Hf3Ta2AlC2 (space group P3m1, trigonal) was studied in SCAN (remark: doubtful: it includes the strain energy of another functional's geometry), where its formation energy equals -0.54 eV per atom.
Within PET-OMAD-S (machine-learned potential), Zn3HgSSe3 (space group Pm, monoclinic) is found to have a formation energy of -0.56 eV per atom.
PtTeO (space group P4/mmm, tetragonal) was studied in DFT (LDA) (remark: doubtful: it includes the strain energy of another functional's geometry), where its formation energy equals -0.12 eV per atom.
ScSnF5 (space group Immm) was studied in WC (remark: doubtful: it includes the strain energy of another functional's geometry), where its formation energy equals -3.16 eV per atom.
Within PET-OMat-S (machine-learned potential), Mg4N2Se (space group Cmcm, orthorhombic) is found to have a formation energy of -0.81 eV per atom.
B2 PdCu (space group Pm-3m, cubic) was studied in PET-OMat-S (machine-learned potential), where its formation energy equals -0.13 eV per atom. As measured, it has a formation enthalpy of -25.3 kJ/mol.
Within LAK, Mg3V2Se8 (space group R-3m, rhombohedral) (remark: doubtful: it includes the strain energy of another functional's geometry) is found to have a formation energy of -0.67 eV per atom.
C4H5NO4Te (space group P-1) was studied in HSE06+D3(BJ) (remark: doubtful: it relaxed to a cell whose proportions differ from the given one's by over 8%), where its formation energy equals -0.33 eV per atom.
LaZr2Ir2 (space group I4/mmm, tetragonal) was studied in hybrid DFT (HSE06) (remark: doubtful: it includes the strain energy of another functional's geometry), where its formation energy equals -0.91 eV per atom.
CoAuAgIn (space group F-43m) was studied in DFT (r2SCAN) (remark: not the ground state), where its formation energy equals 0.09 eV per atom.
Ni3Se4 (space group Fd-3m) was studied in SevenNet-0 (machine-learned potential), where its formation energy equals -0.33 eV per atom.
Within optB86b-vdW, NaSnTe2 (space group I4/mcm) (remark: doubtful: it includes the strain energy of another functional's geometry) is found to have a formation energy of -0.46 eV per atom.